{"formula": "β-elemental tin", "xc": "DFT-PBE", "atomic volume [A^3/atom]": 28, "measured": "volume = 27.06 Å³/atom (298 K, diffraction)"}
{"formula": "L10 TiGa", "sg": "P4/mmm", "xc": "DFT-PBEsol", "atomic volume [A^3/atom]": 15}
{"formula": "Cd2SeS", "sg": "No. 115", "xc": "PET-OMAD-S (machine-learned potential)", "atomic volume [A^3/atom]": 26}
{"formula": "Sc2AlN3", "sg": "P-3m1", "xc": "PET-OMAD-S (machine-learned potential)", "atomic volume [A^3/atom]": 10}
{"formula": "K (potassium metal)", "sg": "No. 229", "xc": "DFT (LDA)", "atomic volume [A^3/atom]": 64, "measured": "volume = 75.62 Å³/atom (diffraction)"}
{"formula": "perovskite KZnF3", "sg": "Pm-3m", "case": "at 3 GPa", "xc": "PW91", "atomic volume [A^3/atom]": 13, "measured": "KZnF3 (Pm-3m) at ambient pressure: volume = 13.29 Å³/atom (diffraction)"}
{"formula": "Rh", "sg": "Fm-3m", "case": "at 15 GPa", "xc": "DFT-PBEsol", "atomic volume [A^3/atom]": 13, "measured": "Rh (Fm-3m) at ambient pressure: volume = 13.75 Å³/atom (diffraction)"}
{"formula": "AlSb (aluminium antimonide)", "sg": "No. 216", "xc": "DFT (LDA)", "atomic volume [A^3/atom]": 28, "measured": "volume = 28.86 Å³/atom (diffraction)"}
{"formula": "CuAl3", "sg": "I4/mmm", "xc": "PET-OMAD-S (machine-learned potential)", "atomic volume [A^3/atom]": 15}
{"formula": "B2 caesium chloride", "case": "under 6 GPa", "xc": "DFT-r2SCAN", "atomic volume [A^3/atom]": 29, "measured": "CsCl (Pm-3m) at ambient pressure: volume = 34.84 Å³/atom (diffraction)"}
{"formula": "SnSi3", "sg": "P3m1", "case": "-1% biaxial strain in the (0001) plane", "xc": "GFN1-xTB (tight binding)", "atomic volume [A^3/atom]": 24}
{"formula": "2H-silver aluminum oxide", "xc": "DFT (LDA)", "atomic volume [A^3/atom]": 11, "measured": "volume = 11.09 Å³/atom (diffraction)"}
{"formula": "CdHgS2", "sg": "No. 115", "xc": "revPBE+D3(BJ)", "atomic volume [A^3/atom]": 25}
{"formula": "CdCl2-type CdBr2", "sg": "R-3m", "xc": "PBE+D3(BJ)", "atomic volume [A^3/atom]": 29}
{"formula": "MgAgBi", "sg": "No. 216", "xc": "DFT-r2SCAN", "atomic volume [A^3/atom]": 25}
{"formula": "W3Ni", "sg": "Pm-3m", "xc": "revPBE", "atomic volume [A^3/atom]": 15}
{"formula": "zinc-blende ZnTe", "xc": "Stillinger-Weber (force field)", "atomic volume [A^3/atom]": 28, "measured": "volume = 28.22 Å³/atom (diffraction)"}
{"formula": "rock-salt CsF", "sg": "Fm-3m", "xc": "DFT-PBEsol", "atomic volume [A^3/atom]": 26, "measured": "volume = 27.11 Å³/atom (diffraction)"}
{"formula": "Heusler LiAg2Sn", "sg": "Fm-3m", "xc": "LAK", "atomic volume [A^3/atom]": 20, "measured": "volume = 17.90 Å³/atom (293 K, diffraction)"}
{"formula": "rutile-type zinc difluoride", "xc": "DFT-PBEsol", "atomic volume [A^3/atom]": 12, "measured": "volume = 11.56 Å³/atom (293 K, diffraction)"}
{"formula": "Cs2TeI6 (cesium hexaiodotellurate)", "sg": "No. 225", "case": "under 0.5 GPa", "xc": "MACE-MPA-0 (machine-learned potential)", "atomic volume [A^3/atom]": 47}
{"formula": "marcasite-type iron diphosphide", "sg": "No. 58", "xc": "PET-OMAD-S (machine-learned potential)", "atomic volume [A^3/atom]": 12}
{"formula": "LiScO2 (lithium scandium oxide)", "sg": "No. 141", "xc": "DFT-r2SCAN", "atomic volume [A^3/atom]": 10}
{"formula": "PtS", "sg": "P42/mmc", "case": "+1% uniaxial strain along [001]", "xc": "DFT-PBE", "atomic volume [A^3/atom]": 19, "measured": "unstrained PtS (P42/mmc): volume = 18.36 Å³/atom (diffraction)"}
{"formula": "ZrCu", "sg": "No. 129", "xc": "DFT (LDA)", "atomic volume [A^3/atom]": 16}
{"formula": "InAl2P2As", "sg": "No. 119", "case": "(001)-plane biaxial strain: +1.5%", "xc": "GFN1-xTB (tight binding)", "atomic volume [A^3/atom]": 23}
{"formula": "IrO2", "sg": "P42/mnm", "xc": "DFT-PBE", "atomic volume [A^3/atom]": 11, "measured": "volume = 10.68 Å³/atom (diffraction)"}
{"formula": "HfWTiC", "sg": "No. 187", "xc": "PET-OMAD-S (machine-learned potential)", "atomic volume [A^3/atom]": 15}
{"formula": "wurtzite zinc(II) sulfide", "case": "(0001)-plane biaxial strain: +3%", "xc": "PET-OMat-S+D3(BJ) (machine-learned potential)", "atomic volume [A^3/atom]": 20, "measured": "unstrained ZnS (P63mc): volume = 19.81 Å³/atom (diffraction)"}
{"formula": "TaWC", "sg": "No. 156", "xc": "PET-OMAD-S (machine-learned potential)", "atomic volume [A^3/atom]": 13}
{"formula": "rock-salt calcium sulphide", "case": "under 3 GPa", "xc": "PET-OMAD-S (machine-learned potential)", "atomic volume [A^3/atom]": 21, "measured": "CaS (Fm-3m) at ambient pressure: volume = 23.03 Å³/atom (diffraction)"}
{"formula": "GaInP2", "sg": "No. 115", "xc": "PET-OMAD-S (machine-learned potential)", "atomic volume [A^3/atom]": 23}